Simulation summary

Si3CGe2 [P3m1] by HSE06 (remark: doubtful: the step to a band edge, which was taken from another method's bands, may not hold here) -> calculated occupied-unoccupied gap 0.000 eV
PbTe [Fm-3m], (110) surface, 18.1 Å film by r2SCAN+rVV10 -> IP 4.90 eV [measured: PbTe (Fm-3m): ionisation energy 5 eV (photoemission threshold)]
alpha-GeS, 2D sheet, 3 monolayers by HSE03 -> calculated min. direct gap 1.819 eV [measured: bulk GeS (Pnma): smallest direct gap 1.6 eV (single crystal, room-temperature absorption)]
HfTiSe2Te2 [P2/m], 2D sheet, 1 layer thick by LDA -> work function Φ 5.21 eV
BaPd2PAs [P4mm] by PBEsol -> lattice parameter a 4.273 angstrom, c lattice constant 5.691 angstrom
AgCuSn, (001) surface slab, approximately 13 Å thick, with Pd on the outermost Sn sites by PBE -> calculated bandgap 0.00 eV
Hf2ZrC3 [P-3m1], point defect V_Zr[0], supercell of 24 atoms by PBE -> DOS near E_F (about ±0.4 eV) 0.304 states/eV per atom
CoCuAl2(100) [Pmn2_1], 4.1 Å slab by EAM (force field) -> surface energy γ 1.31 J/m^2